DFT results

Crystal & Space group & Case & Method & Remark & Result & measured \\
\hline
CrPt₆Ga & P4/mmm, tetragonal & Sn_Ga, 1 in 4 & r2SCAN & - & density of states within about 0.4 eV of the Fermi level 0.888 states/eV per atom; spin polarisation near the Fermi level 39.74 %; net spin moment of the cell 12.26 μB; largest spin moment on one atom 3.249 μB & - \\
orthorhombic perovskite YGaO₃ & - & Ti_Y, 1 in 8 & RS-DDH & - & calculated widest gap near the Fermi level 3.798 eV; calculated gap between filled and empty levels 3.798 eV; net spin moment of the cell 1 μB; largest spin moment on one atom 0.821 μB & - \\
MgAg2TiS4 & I-4 & (100) surface, 5.6 Å film & r2SCAN & - & surface energy 0.43 J/m² & - \\
ordered PbSi₂.₅Ge₁.₅O₉ & Pm, monoclinic & - & PBEsol & - & calculated band gap 3.15 eV & - \\
MgPt3 & Pm-3m & - & HSE06 & doubtful: it includes the strain energy of another functional's geometry & formation energy -0.68 eV per atom & formation enthalpy = -178 kJ/mol (powder, 298 K, solution calorimetry in tin) \\
In₆TeO₁₂ & R3̄, rhombohedral & S_O (2-fold site), 8.33% S & mBJ & - & onset of strong absorption (10 per μm) 4.095 eV; reflectance at 589 nm 10.61 %; refractive index at 589 nm 1.966; extinction coefficient at 589 nm 0.000; refractive index at 193 nm 2.132; extinction coefficient at 193 nm 0.528 & - \\
HfNb₄MoN₆ & R3, rhombohedral & - & HSE06 & - & density of states within about 0.4 eV of the Fermi level 0.131 states/eV per atom & - \\
SrAl₂Te₄ & - & (100)-cut slab, about 12 Å thick (on the ordered crystal's own axes), with S for the outermost Te & PBEsol & - & calculated smallest direct gap 2.056 eV & - \\
ordered Hf₀.₂₅Zr₀.₇₅S₂ & P2/m, monoclinic & - & MGGAC & - & calculated smallest direct gap 1.635 eV & - \\
GeO₂(010) slab & Pna2₁, orthorhombic & 14.3 Å film & r²SCAN+rVV10 & - & calculated band gap 2.82 eV & bulk GeO2 (rutile, P42/mnm): band gap = 4.68 eV (10 K, optical absorption) \\
GaSe & P6̄m2, hexagonal & Ir_Ga (site 1 of 2), 1 in 16 & LDA & doubtful & net spin moment of the cell 0.208 μB; largest spin moment on one atom 0.111 μB & - \\
ordered W₀.₄Mo₀.₆N & P6̄m2, hexagonal & P_N (site 1 of 3), 20% P & SCAN+rVV10 & - & density of states within about 0.4 eV of the Fermi level 0.557 states/eV per atom & - \\
ordered In₀.₅Al₀.₅Sb & P4̄m2, tetragonal & - & DD-RSH-CAM & - & calculated widest gap near the Fermi level 0.900 eV; calculated gap between filled and empty levels 0.900 eV & - \\
LaPdIn₂(001) slab & Cmcm, orthorhombic & 11.2 Å film & mBEEF & - & calculated band gap 0.00 eV & - \\
BaFe₂Si₂(101) slab & I4/mmm, tetragonal & 11.4 Å film & HISS & - & magnetic moment 0.93 μB per atom & - \\
MgVRuCo & F4̄3m, cubic & neutral v_Ru, 32-atom cell & r²SCAN+rVV10 & doubtful: the average over energy may be far from the value at the Fermi level itself, and can even change the other way & density of states within about 0.4 eV of the Fermi level 0.442 states/eV per atom & - \\
alpha-NbO₂ & - & neutral V_Nb (site 1 of 2), 48-atom cell, Nb-rich & vdW-DF-cx & doubtful: it includes the strain energy of another functional's geometry & formation energy 3.17 eV & - \\
MoGeSi & P4/nmm, tetragonal & - & HSE06 & doubtful: it includes the strain energy of another functional's geometry & formation energy -0.37 eV per atom & - \\
LuPtP(112̄0) slab & P6̄m2, hexagonal & 4.1 Å film & r2SCAN & - & density of states within about 0.2 eV of the Fermi level 0.414 states/eV per atom & - \\
Fe2Co3Sb4 & Cm & - & SOGGA & - & density of states within about 0.4 eV of the Fermi level 0.753 states/eV per atom; spin polarisation near the Fermi level -19.79 %; largest spin moment on one atom 2.450 μB & - \\
AuInSb & F4̄3m, cubic & - & PBEsol & - & density of states within about 0.4 eV of the Fermi level 0.527 states/eV per atom & - \\
La₄RuIr(100) slab & Cmmm, orthorhombic & 9.4 Å film & r2SCAN & - & surface energy 0.71 J/m² & - \\
perovskite YVO₃(100) slab & Pnma, orthorhombic & 8.4 Å film & HSE06 & - & electron affinity 2.27 eV & - \\
PdIn₂(111) slab & Fm3̄m, cubic & 18.3 Å film & PBEsol & doubtful & density of states within about 0.2 eV of the Fermi level 0.413 states/eV per atom & - \\